DFT results

- CoIrNi2Cu8 (I4/mmm): SevenNet-l3i5 (machine-learned potential) E_form 0.06 eV/atom
- SnSr2Te3 (Immm): PET-OMAD-S (machine-learned potential) GH 21.67 GPa, E_Hill 54.46 GPa, Poisson's ratio (Hill) 0.257, vL (polycrystal) 3.496 km/s, transverse wave speed cT in a polycrystalline solid 2.000 km/s, Debye temperature from elastic wave velocities 203.1 K
- Re3N (P-6m2): rMS-RPBEl atomic volume 12.2 Å³ per atom
- CrSbF6 (R-3), +1.5% shear, axes [1-100] and [0001]: DD-r2SCANH largest atomic spin magnetic moment 2.615 μ_B
- AlInSb2 (R3m), under uniaxial strain of -0.8% in the [11-20] direction: HSE06 hybrid DFT calculated band-gap energy 1.03 eV
- PbSi3Ge4 (R3m): r2SCAN meta-GGA E_form 0.15 eV/atom
- KPS2 (P-3m1): SCAN harmonic mean of the directional hole effective masses 0.793 m_e
- alpha-quartz germanium dioxide (P3_121), +4.5% shear, axes [1-100] and [11-20]: DFT (PBEsol) (remark: without LO-TO splitting) highest phonon wavenumber at q = 0 (without LO–TO splitting) 904 cm-1 [experiment: unstrained GeO2 (P3121): highest zone-centre phonon 960 cm⁻¹ (Raman)]
- PtMoTi2 (Fm-3m): r2SCAN meta-GGA mean density of states in a window of roughly ±0.2 eV centred on EF 0.378 states/eV per atom, average vF 3.453 10⁵ m/s, GH 96.33 GPa, E_Hill 250.4 GPa, elastic stiffness constant C11 383.1 GPa, elastic stiffness constant C12 121.2 GPa
- Co6ZnGaSn4 (P6/mmm): r2SCAN meta-GGA net magnetic moment μ 0.60 μ_B/atom
- Na2PdH6 (Fm-3m): r2SCAN+D3(BJ) calculated minimum direct band gap 3.995 eV
- Ag2Ti (Cmcm): r2SCAN meta-GGA (remark: not the ground state) atomic volume 16.8 Å³ per atom